DFT results

At the r2SCAN+U level, monoclinic Y2MgVO6 [No. 12] shows a net magnetization of 0.00 Bohr magnetons per atom.
At the r²SCAN level, tetragonal Co2NiCu [No. 99] shows a net magnetization of 1.07 Bohr magnetons per atom.
At the r2SCAN+rVV10 level, RbCdSnBr6 [P-31c] shows a net magnetization of 0.00 Bohr magnetons per atom.
According to r²SCAN, TiCr2P3 [Pm] has a net magnetization of 0.00 Bohr magnetons per atom.
At the r2SCAN+U level, monoclinic CaBiCoO5 [No. 14] shows a net magnetization of 0.00 Bohr magnetons per atom.
According to r²SCAN, orthorhombic CoPt2 [No. 63] has a net magnetization of 0.98 Bohr magnetons per atom.
According to r2SCAN+rVV10, KEuSiSe4 [P21/m] has a net magnetization of 0.00 Bohr magnetons per atom.
At the r²SCAN level, trigonal Pd3Pt4Au2 [No. 156] shows a net magnetization of 0.15 Bohr magnetons per atom.
At the r2SCAN+rVV10 level, monoclinic UHf2Se6 [No. 12] shows a net magnetization of 0.22 Bohr magnetons per atom.
According to r2SCAN+U, orthorhombic Ce2Br5F2 [No. 65] has a net magnetization of 0.11 Bohr magnetons per atom.
According to r2SCAN+rVV10, monoclinic Rb3ScNp2Te6 [No. 12] has a net magnetization of 0.67 Bohr magnetons per atom.
According to r2SCAN+rVV10, monoclinic Co2VS3 [No. 11] has a net magnetization of 0.00 Bohr magnetons per atom.
At the r²SCAN level, triclinic Yb2CdO2(SO4) [No. 2] shows a net magnetization of 0.10 Bohr magnetons per atom.
According to r²SCAN, triclinic Pd5Pt2Au2 [No. 2] has a net magnetization of 0.23 Bohr magnetons per atom.
According to r²SCAN, cubic Co2MnAl [No. 225] has a net magnetization of 1.03 Bohr magnetons per atom. Experimentally, Co2MnAl (Fm-3m) has a saturation moment per atom of 0.99 μB (polycrystal, 5 K, SQUID magnetometry).
At the r²SCAN level, orthorhombic Sr6Ni2Ag [No. 71] shows a net magnetization of 0.14 Bohr magnetons per atom.
At the r2SCAN+rVV10 level, PbInPuCl6 [P-31c] shows a net magnetization of 0.56 Bohr magnetons per atom.
According to r2SCAN+rVV10, orthorhombic RbBa2NpS5 [No. 71] has a net magnetization of 0.00 Bohr magnetons per atom.
According to r²SCAN, hexagonal TaFeGa [No. 189] has a net magnetization of 0.00 Bohr magnetons per atom.
According to r²SCAN, trigonal AcGaNpO6 [No. 149] has a net magnetization of 0.11 Bohr magnetons per atom.
According to r2SCAN+U, orthorhombic RbGdMnO3 [No. 63] has a net magnetization of 0.00 Bohr magnetons per atom.
According to r2SCAN+U, triclinic Mo5O12F3 [No. 1] has a net magnetization of 0.00 Bohr magnetons per atom.
At the r²SCAN level, monoclinic Sc2Cr4Al3C3 [No. 15] shows a net magnetization of 0.00 Bohr magnetons per atom.
According to r2SCAN+U, rhombohedral MnIn2SnO6 [No. 146] has a net magnetization of 0.00 Bohr magnetons per atom.
At the r²SCAN level, tetragonal MnCu5In2 [No. 123] shows a net magnetization of 0.00 Bohr magnetons per atom.
According to r²SCAN, orthorhombic Y4ZnAl3 [No. 44] has a net magnetization of 0.14 Bohr magnetons per atom.
According to r²SCAN, tetragonal Ti2RhPd [No. 123] has a net magnetization of 0.00 Bohr magnetons per atom.
At the r²SCAN level, orthorhombic Sc2Zn [No. 62] shows a net magnetization of 0.00 Bohr magnetons per atom.
According to r²SCAN, orthorhombic YHf2Sn [No. 63] has a net magnetization of 0.04 Bohr magnetons per atom.
According to r²SCAN, tetragonal Tl3Cu2MgF9 [No. 123] has a net magnetization of 0.13 Bohr magnetons per atom.
At the r²SCAN level, monoclinic CeTh5S6 [No. 12] shows a net magnetization of 0.08 Bohr magnetons per atom.
According to r2SCAN+U, Ac2CuO4 [I4/mmm] has a net magnetization of 0.00 Bohr magnetons per atom.